Simulation summary

KAs2 (Fd-3m)
functional: r2SCAN
ρ_calc: 4.381 g/cm³
average nearest-neighbor distance ⟨d_NN⟩: 3.105 Å
length of lattice vector a: 8.306 Å
mean distance d_avg of the 6 nearest atoms from the As site: 2.937 Å

Zr3TiSe8 (Pmm2)
functional: PBEsol
ρ_calc: 5.141 g/cm³
average nearest-neighbor distance ⟨d_NN⟩: 2.554 Å
length of lattice vector a: 3.686 Å
lattice constant b: 10.55 Å
c-axis lattice parameter: 7.919 Å
d_avg (Se site to first-shell neighbours): 2.879 Å

Sn2CdO3 (P4/nmm)
functional: rev-vdW-DF2
ρ_calc: 5.763 g/cm³
average nearest-neighbor distance ⟨d_NN⟩: 2.246 Å
length of lattice vector a: 4.009 Å
c-axis lattice parameter: 14.26 Å
mean distance d_avg of the 4 nearest atoms from the Cd site: 2.185 Å

Ga6NAs5 (P3m1)
functional: PBEsol
ρ_calc: 5.379 g/cm³
average nearest-neighbor distance ⟨d_NN⟩: 2.321 Å
length of lattice vector a: 3.879 Å
c-axis lattice parameter: 19.12 Å
mean distance d_avg of the 4 nearest atoms from the N site: 2.201 Å

PtIn2 (Fm-3m)
functional: PBE
ρ_calc: 10.38 g/cm³
average nearest-neighbor distance ⟨d_NN⟩: 2.805 Å
length of lattice vector a: 6.477 Å
mean distance d_avg of the 4 nearest atoms from the In site: 2.805 Å
experiment: density 10.94 g/cm³ (damiaoite, given as specific gravity), a = 6.364 Å (diffraction)

Al2TeSe (P3m1)
functional: r²SCAN+D3(BJ)
ρ_calc: 3.873 g/cm³
average nearest-neighbor distance ⟨d_NN⟩: 2.544 Å
length of lattice vector a: 3.912 Å
mean distance d_avg of the 4 nearest atoms from the Al site: 2.561 Å

Ge3S2Se (I4/mmm)
functional: PBEsol
ρ_calc: 5.038 g/cm³
average nearest-neighbor distance ⟨d_NN⟩: 2.653 Å
length of lattice vector a: 3.830 Å
c-axis lattice parameter: 16.22 Å
mean distance d_avg of the 6 nearest atoms from the Ge site: 2.707 Å

Na3AsSe4 (I-43m)
functional: PBEsol
ρ_calc: 3.942 g/cm³
average nearest-neighbor distance ⟨d_NN⟩: 2.588 Å
length of lattice vector a: 7.290 Å
mean distance d_avg of the 4 nearest atoms from the As site: 2.349 Å

Li6S2HBr (C2)
functional: PBEsol
ρ_calc: 1.816 g/cm³
average nearest-neighbor distance ⟨d_NN⟩: 2.147 Å
length of lattice vector a: 6.616 Å
c-axis lattice parameter: 8.916 Å
conventional unit cell angle β: 98.05 deg
mean distance d_avg of the 10 nearest atoms from the Br site: 3.098 Å

α-Sc
functional: PBE
ρ_calc: 3.038 g/cm³
average nearest-neighbor distance ⟨d_NN⟩: 3.212 Å
length of lattice vector a: 3.317 Å
c-axis lattice parameter: 5.158 Å
mean distance d_avg of the 12 nearest atoms from the Sc site: 3.264 Å
experiment: density 2.99 g/cm³ (α, 293 K), a = 3.308, c = 5.267 Å (hcp, 298 K)

CoAg (P-6m2)
functional: PBE
ρ_calc: 9.486 g/cm³
average nearest-neighbor distance ⟨d_NN⟩: 2.709 Å
length of lattice vector a: 2.709 Å
c-axis lattice parameter: 4.594 Å
mean distance d_avg of the 12 nearest atoms from the Ag site: 2.744 Å

CuZn5Te6 (P3m1)
functional: PBE
ρ_calc: 5.541 g/cm³
average nearest-neighbor distance ⟨d_NN⟩: 2.649 Å
length of lattice vector a: 4.318 Å
c-axis lattice parameter: 21.45 Å
mean distance d_avg of the 4 nearest atoms from the Cu site: 2.614 Å

HgMgSe2 (P3m1), P3m1 ordering, 38% unlike pairs
functional: r2SCAN
ρ_calc: 5.697 g/cm³
average nearest-neighbor distance ⟨d_NN⟩: 2.608 Å
length of lattice vector a: 4.305 Å
c-axis lattice parameter: 27.81 Å

α-MoSi2 (I4/mmm)
functional: r2SCAN
ρ_calc: 6.293 g/cm³
average nearest-neighbor distance ⟨d_NN⟩: 2.585 Å
length of lattice vector a: 3.204 Å
c-axis lattice parameter: 7.820 Å
min. NN distance for Mo: 2.606 Å
experiment: density 6.28 g/cm³ (tetragonal MoSi2 type), a = 3.203, c = 7.89 Å (CaC2 type)

Ir4SiGe (P-6m2)
functional: PBEsol
ρ_calc: 17.34 g/cm³
average nearest-neighbor distance ⟨d_NN⟩: 2.510 Å
length of lattice vector a: 4.194 Å
c-axis lattice parameter: 5.466 Å
d_avg (Ir site to first-shell neighbours): 2.730 Å

In5AlSb2As4 (Pmm2)
functional: r2SCAN
ρ_calc: 5.349 g/cm³
average nearest-neighbor distance ⟨d_NN⟩: 2.616 Å
length of lattice vector a: 4.383 Å
lattice constant b: 13.11 Å
c-axis lattice parameter: 6.181 Å
mean distance d_avg of the 4 nearest atoms from the Sb site: 2.779 Å